C15 NbCr$_{2}$ (Fd$\bar{3}$m) / OFR2 / calculated band gap: 0.00 eV
B1 cadmium monoxide / DFT-r2SCAN / lattice constant a: 4.706 Å; vs experiment: a = 4.689 Å (cubic, 300 K)
InAl3As3Sb (R3m), neutral As interstitial, 32-atom cell, from the pure elements / optB88-vdW (remark: doubtful: it includes the strain energy of another functional's geometry) / formation energy: 3.26 eV
Mn2FeGa (Fm-3m) / SOGGA (remark: doubtful: it includes the strain energy of another functional's geometry) / formation energy: -0.04 eV per atom
NbPt, (100) film, about 9 Å thick, with V for the outermost Nb / DFT-HSE06 / magnetic moment: 0.63 μB per atom
tetragonal Zr$_{4}$RhGe (I422) / r2SCAN+SOC / density of states within about 0.4 eV of the Fermi level: 0.936 states/eV per atom
tetragonal Pb$_{3}$Sn$_{2}$SeTe$_{4}$(100) slab (I4/mmm), d$_{slab}$ = 4.5 Å / HISS / calculated band gap: 1.69 eV
ferroelectric lithium metatantalate, substitutional Sb on the Ta site (SbTa), 1 out of 14 / DFT-PBEsol / calculated widest gap near the Fermi level: 3.785 eV / calculated gap between filled and empty levels: 3.785 eV; vs experiment: undoped LiTaO3 (R3c): band gap 4.71 eV (UV absorption edge)
rhombohedral ordered W$_{0.5}$Mo$_{0.5}$STe (R3m), substitutional Bi on the S site (BiS) (next to 3 Mo), 1 out of 8 / r2SCAN+rVV10 / lattice constant a: 3.377 Å / lattice constant c: 40.82 Å / mean distance from the doped site to its 3 nearest neighbours: 2.838 Å / change in volume per atom: 3.027 %
monoclinic ordered Ge$_{0.875}$Si$_{0.125}$ (Pm) / rev-vdW-DF2 / calculated gap between filled and empty levels: 0.017 eV
tetragonal V$_{5}$W$_{4}$Cr (P4/mmm) / DFT-PBEsol / density of states within about 0.2 eV of the Fermi level: 0.835 states/eV per atom / shear modulus (Hill average): 61.12 GPa / Young's modulus (Hill average): 169.9 GPa / elastic constant C11: 403.0 GPa / elastic constant C12: 183.9 GPa / elastic constant C13: 184.5 GPa
trigonal TiCo$_{2}$P$_{2}$(11$\bar{2}$0) slab (P$\bar{3}$m1), d$_{slab}$ = 5.4 Å / DFT-r2SCAN / density of states within about 0.2 eV of the Fermi level: 0.998 states/eV per atom
rhombohedral Ca$_{4}$Se$_{3}$(11$\bar{2}$0) slab (R$\bar{3}$m), d$_{slab}$ = 10.3 Å / DFT-PBEsol / surface energy: 0.77 J/m²
trigonal ordered PtS$_{0.8}$SeTe$_{0.2}$ (P3m1), substitutional Al on the Pt site (AlPt) (site 3 of 5), 1 out of 15 / r2SCAN+D3(BJ) / lattice constant a: 3.679 Å / lattice constant c: 25.83 Å / mean distance from the doped site to its 6 nearest neighbours: 2.528 Å / change in volume per atom: -1.066 %
ordered InSe$_{0.75}$S$_{0.25}$, neutral vacant In site (VIn) (site 8 of 8) in a sheet, 32-atom supercell, elemental reference states / PBEsol+D3 (remark: doubtful: it includes the strain energy of another functional's geometry) / formation energy: 2.47 eV
monoclinic ordered Al$_{0.5}$Ga$_{0.5}$P$_{0.5}$Sb$_{0.5}$ (Pm) / vdW-DF-C09 / energy of mixing from Ga2PSb and Al2PSb in the Pmn21 structure: 3.215 meV/atom
trigonal CoPt$_{2}$Ni$_{2}$Si$_{4}$ (P3m1) / PET-OMat-S (machine-learned potential) / formation energy: -0.32 eV per atom
α-cristobalite aluminium orthophosphate(110) slab, d$_{slab}$ = 5.1 Å / HSE06@PBE / calculated smallest direct gap: 7.724 eV
trigonal Au$_{2}$Cu$_{3}$InSn$_{6}$ (P$\bar{3}$m1) / DFT-HSE06 / density of states within about 0.4 eV of the Fermi level: 0.349 states/eV per atom
InSbTe4 (C2/m), (010) surface, 6.5 Å film / DFT-r2SCAN / electron affinity: 4.76 eV
rhombohedral Mg$_{2}$Pb$_{3}$S$_{3}$Se$_{2}$(11$\bar{2}$0) slab (R$\bar{3}$m), d$_{slab}$ = 8.0 Å / DFT-HSE06 / calculated band gap: 2.56 eV
rhombohedral RbEuS$_{2}$(11$\bar{2}$0) slab (R$\bar{3}$m), d$_{slab}$ = 6.2 Å / DFT-HSE06 / ionization energy: 4.61 eV
monoclinic Ru$_{3}$PtPd$_{2}$Si$_{3}$ (Pm) / DFT-HSE06 / density of states within about 0.4 eV of the Fermi level: 0.450 states/eV per atom
rhombohedral Ti$_{8}$C$_{5}$ (R$\bar{3}$m), substitutional Al on the Ti site (AlTi) (3-fold site), 1 out of 16 / DFT-PBEsol / substitution energy: 0.99 eV
AlB2N3 (P63/mcm), sheet, 2 layers / r2SCAN+rVV10 / cleavage energy: 0.30 J/m²
tetragonal Ti$_{2}$MnIr$_{2}$NiAl$_{2}$ (P$\bar{4}$m2) / TM / density of states within about 0.4 eV of the Fermi level: 0.456 states/eV per atom
antiperovskite Ba$_{3}$SnO (Pm$\bar{3}$m) / MS-B86bl / volume: 33.2 Å³ per atom; vs experiment: volume 32.34 Å³/atom (diffraction)
tetragonal CaRuAsF(100) slab (P4/nmm), d$_{slab}$ = 4.0 Å / DFT-PBEsol / ionization energy: 4.21 eV
trigonal ordered InSe$_{0.875}$S$_{0.125}$ (P3m1), neutral F interstitial defect (F$_{\mathrm{i}}$), supercell of 48 atoms / DFT (LDA) (remark: doubtful) / net spin moment of the cell: 0.000 μB / largest spin moment on one atom: 0.000 μB
hexagonal AgIn (P6/mmm), substitutional Pb on the Ag site (PbAg), 1 out of 18 / DFT-HSE06 / substitution energy: 1.05 eV
triclinic ordered PtS$_{0.25}$Se$_{1.25}$Te$_{0.5}$ (P1), neutral Pt-on-Te antisite (PtTe) (site 1 of 2), supercell of 24 atoms / r2SCAN+rVV10 / mean outward shift of the defect site's first shell of neighbours: -0.089 Å / largest shift of a host atom: 0.318 Å
hcp Co (P63/mmc), Ca substituting for Co, 1 in 36 / DFT-PBEsol / substitution energy: 2.84 eV